Calculated properties

compound; space group; system; method; remark; result; measured
BiPd5; Cmme; +2.25% uniaxial strain along [100]; r2SCAN+SOC; -; computed bandgap energy 0.00 eV; -
SnInCu2Ni2; P-6m2; -; DFT-r2SCAN; -; ΔHf -0.03 eV/atom; -
Pt3Fe5Mn2; P2/m; on the lattice of Mn2Fe5Ni3; rev-vdW-DF2; -; "density of electronic states g(E) within roughly 0.2 eV on either side of the Fermi level 1.295 states/eV per atom; spin polarisation near the Fermi level -6.36 %; highest spin magnetic moment among all atomic sites 1.515 μB"; -
IrPtBaGe2; I-4m2; -; DFT-HSE06; -; density of electronic states g(E) within roughly 0.2 eV on either side of the Fermi level 0.306 states/eV per atom; -
Mo3Zr4; C2/m; -; DFT-r2SCAN; -; "D_calc 8.012 g cm⁻³; avg. NN distance rNN 2.788 Å; lattice parameter a 10.22 Å; lattice parameter b 4.746 Å; lattice parameter c 5.619 Å; cell angle beta (conventional cell) 96.85 degrees"; -
Sc3CoGa; P63/mmc; -; MACE-MPA-0 (machine-learned potential); -; lowest ω_opt(Γ) (< 0 if imaginary) -82.89 1/cm; -
HfZr2Ni4As4; Pm; -; DFT-PBEsol; -; density of electronic states g(E) within roughly 0.4 eV on either side of the Fermi level 0.398 states/eV per atom; -
Sr2RhCoSi2; P-4m2; -; DFT-PBEsol; -; cell volume per atom 22.8 A^3/atom; -
Pb2SnSiAs4; I-4; on the lattice of Pb2SnSiP4; MS0; -; computed bandgap energy 0.00 eV; -
HfZr3Pb2As2; P-6m2; -; mBEEF; doubtful: it includes the strain energy of another functional's geometry; total energy with respect to the P3m1-ordered phase -0.052 meV atom⁻¹; -
hcp elemental cadmium; -; -; rSCAN; doubtful: the k-mesh, or the interpolation on it, may be too coarse; cell volume per atom 21.7 A^3/atom; volume 21.59 Å³/atom (diffraction)
FeRhCaP2; I-4m2; -; TM; -; ΔHf -0.87 eV/atom; -
molybdenum diarsenide (MoAs2); Cmc21; -; DFT-r2SCAN; -; density of electronic states g(E) within roughly 0.2 eV on either side of the Fermi level 0.173 states/eV per atom; -
La2CuSn6; Amm2; +2% biaxial strain in the (001) plane; vdW-DF-C09; -; density of electronic states g(E) within roughly 0.2 eV on either side of the Fermi level 0.307 states/eV per atom; -
IrBa4S6; R-3c; -; DFT-PBEsol; -; cell volume per atom 25.9 A^3/atom; -
ordered AlAs0.125P0.375Sb0.5; C2; -; DFT-PBEsol; -; ΔHf -0.30 eV/atom; -